r²SCAN+rVV10 gives CaFe2O4-type SrIn2O4 an ε_s of 13. When it is measured, the static permittivity is 11.2 (polycrystal, infrared reflectivity).
r²SCANh gives Ba4Ta2O9 in P-6 an ε_s of 16.
r²SCANh predicts that Sr3Sn2O7 in Cmc21 has an ε_s of 16.
r²SCANh gives Ca2Ge3O8 in C2/m an ε_s of 10.
r²SCAN+U, with HSE06's ε∞ gives HfMoO4 in Cmmm an ε_s of 25.
r²SCAN, with HSE06's ε∞ gives Zr15VO32 in P1 an ε_s of 20.
r²SCAN+D4 predicts that AlGeTe3 in P-31m has an ε_s of 14.
r2SCAN gives chalcopyrite ZnSnAs2 in I-42d an ε_s of 16. Measurements on it find a static permittivity of 15.6 (300 K).
HSE06 predicts that ZnHf2O5 in Cmcm has an ε_s of 21.
r²SCANh gives CaLaMgTaO6 in Pc an ε_s of 23.
r2SCAN predicts that CrN2 in P63/mmc has an ε_s of 24.
PBE0 gives Bi2SiO5 in Cmc21 an ε_s of 34. When Bi2SiO5 (Cmc21) is measured, the static permittivity is 30 (orthorhombic).
r2SCAN predicts that Ag2CdGeS4 in Pmn21 has an ε_s of 9.
r2SCAN gives α-SrAl2O4 an ε_s of 9.
B3LYP predicts that Cu2SiS3 in Cmc21 has an ε_s of 9.
r2SCAN predicts that AgZnGaS3 in Cm has an ε_s of 9.
r2SCAN predicts that NbVO5 in Cc has an ε_s of 24.
r²SCAN+U, with HSE06's ε∞ predicts that double perovskite Ba2NiWO6 has an ε_s of 20. Experiment gives Ba(Ni0.5W0.5)O3 (alloy, Fm-3m) a static permittivity of 18.1 (ceramic, at 8.22 GHz).
r²SCANh predicts that In2BAs3O12 in P63/m has an ε_s of 7.
r2SCAN predicts that ScAlCO in P63mc has an ε_s of 19.
r2SCAN predicts that triclinic CaGe2O5 has an ε_s of 11. As measured, CaGe2O5 (phase not stated) has a static permittivity of 10.9 (ceramic, at 10 GHz).
HSEsol gives K2HgSnTe4 in I-42m an ε_s of 12.
r²SCAN+rVV10 predicts that Cu2BeSiTe4 in I-42m has an ε_s of 12.
HSE06 predicts that rhombohedral perovskite LaAlO3 has an ε_s of 26. Experiment gives it a static permittivity of 23 (perovskite, ceramic, at microwave frequency).